Computed values

| Compound | Symmetry | Case | Method | Remark | Result | experimental value |
|---|---|---|---|---|---|---|
| Sr6Sb3O2 | - | (101) film, about 15 Å thick (on the ordered crystal's own axes), with C for the outermost O | vdW-DF2 | - | density of states within about 0.2 eV of the Fermi level 0.778 states/eV per atom | - |
| Ba2 Se4 Si1 | P2_1/m | - | DFT-r2SCAN | - | lattice constant a 6.973 Å; lattice constant b 7.089 Å; lattice constant c 9.233 Å; β of the conventional cell 108.8 ° | a = 9.18, b = 7.03, c = 6.87 Å (on the paper's own axes) |
| Al3 Hf1 Ni1 Rh2 Zr2 | Cm | - | GAM | - | density of states within about 0.4 eV of the Fermi level 0.598 states/eV per atom | - |
| Ir3 Pt1 Si4 Y2 | C222 | Sn-on-Si substitution (site 3 of 3), 1 in 12 | DFT-HSE06 | - | density of states within about 0.4 eV of the Fermi level 0.320 states/eV per atom | - |
| iridium tetrafluoride | Fdd2 | (010) surface, 11.9 Å film | DFT-HSE06 | - | largest spin moment on one atom 1.552 μB | - |
| Li1 Na1 Te1 | P4/nmm | - | PET-OMAD-S (machine-learned potential) | - | volume 24.4 Å³/atom | Li1 Na1 Te1 (Pnma): volume = 25.07 Å³/atom (diffraction) |
| Al1 Mg3 Pt2 Y3 | P-62m | (10-10) surface, 19.3 Å film | DFT-PBEsol | - | surface energy 1.29 J/m2 | - |
| L12 VCo3 | - | W-on-Co substitution, 1 in 24 | DFT (LDA) | - | density of states within about 0.4 eV of the Fermi level 1.070 states/eV per atom | - |
| Fe1 Si1 U1 | Pnma | (010) surface, 3.8 Å film | DFT-PBEsol | - | surface energy 1.77 J/m2 | - |
| Al1 Si2 Zr2 | C2/c | (010) surface, 10.4 Å film | r²SCAN+SOC | doubtful: it includes the strain energy of another functional's geometry | surface energy 1.70 J/m2 | - |
| Au2 Ga1 Sr1 | P6_3/mmc | Ag-on-Au substitution, 1 in 16 | MACE-MPA-0 (machine-learned potential) | - | substitution energy 0.53 eV | - |
| Ca1 Ga4 O7 | C2/c | W-on-Ga substitution (site 2 of 2), 1 in 8 | DFT-r2SCAN | - | net spin moment of the cell 1 μB; largest spin moment on one atom 0.442 μB | - |
| GdPdAl | - | (10-10) film, about 12 Å thick, with Sc for the outermost Gd | DFT-PBEsol | - | mean distance to the nearest neighbour 2.681 Å; height between the outermost atoms 10.40 Å; distance from a replaced site to the nearest atom of the rest of the film 2.596 Å | - |
| Bi1 La1 Na2 Te4 | P2/m | neutral Na monovacancy (site 2 of 2), 32-atom cell, from the pure elements | DFT-r2SCAN | - | defect formation energy 3.20 eV | - |
| W2MoCrN4 | P-6m2 | (11-20) surface, 5.6 Å film | DFT-PBEsol | - | surface energy 2.49 J/m2 | - |
| Rh4 Sc5 Sn1 | P4/mmm | - | N12 | - | computed band gap 0.00 eV | - |
| Pb3SnS4 | Pm | - | DFT-HSE06 | - | computed widest gap near the Fermi level 0.508 eV; computed gap between filled and empty levels 0.508 eV | - |
| O9 Pb3 Ti1 Zr2 | Cm | Bi-on-Pb substitution (7-fold site), 1 in 9 | DFT-r2SCAN | - | lattice constant a 5.791 Å; lattice constant b 17.31 Å; lattice constant c 4.215 Å; mean distance from the doped site to its 7 nearest neighbours 2.535 Å; change in volume per atom 0.401 % | - |
| B1 silver monofluoride | - | (001) surface, 4.9 Å film | DFT-r2SCAN | - | ionization energy 6.00 eV | - |
| Al3 Cu1 Y2 | P3m1 | Ag-on-Cu substitution, 1 in 4 | DFT-r2SCAN | - | density of states within about 0.4 eV of the Fermi level 0.443 states/eV per atom | - |
| Pt4 Sc5 Zn1 | P4/mmm | - | DFT-PBEsol | without LO-TO splitting | top optical phonon 321 cm-1 | - |
| TaMn2Ge | Fm-3m | - | DFT-HSE06 | - | net moment 1.39 μB/atom | - |
| I1 Mo3 S3 | R-3 | Br-on-I substitution, 1 in 4 | r²SCAN-L | - | density of states within about 0.4 eV of the Fermi level 0.601 states/eV per atom | - |
| O7 Se1 Te2 | Pmn2_1 | free-standing 2D crystal, 2 layers | DFT-r2SCAN | - | ionization energy 8.43 eV | - |
| Au3 Ca1 Zn3 | P6_3/m | (11-20) surface, 8.3 Å film | DFT (LDA) | - | computed band gap 0.00 eV | - |
| stannite-type CuZn2InS4 | - | (100) surface, 13.6 Å film | HLE16 | - | ionization energy 6.42 eV | - |
| ordered AlP0.5As0.5 | C222 | Sn-on-As substitution (site 2 of 2), 1 in 18 | DFT-r2SCAN | doubtful | net spin moment of the cell 1 μB; largest spin moment on one atom 0.181 μB | - |
| As4 Mg2 Si1 Sn1 | I-4 | (100) surface, 15.0 Å film | HISS | - | computed smallest direct gap 1.805 eV | - |
| NiAu2 | I4/mmm | Pd substituting for Au, 1 in 18 | DFT-PBEsol | doubtful | spin polarisation near the Fermi level -7.66 %; net spin moment of the cell 0.640 μB | - |
| Ga1 Pt2 Zr2 | C2/c | (100) surface, 13.3 Å film | DFT-HSE06 | - | density of states within about 0.2 eV of the Fermi level 0.529 states/eV per atom | - |
| Ge1 Mg4 Rh2 Sn1 | P-6m2 | (11-20) surface, 11.0 Å film | DFT-r2SCAN | - | surface energy 1.13 J/m2 | - |
| Ba3Ag2 | R-3 | Ca substituting for Ba (14-fold site), 1 in 18 | BLYP | - | density of states within about 0.4 eV of the Fermi level 0.865 states/eV per atom | - |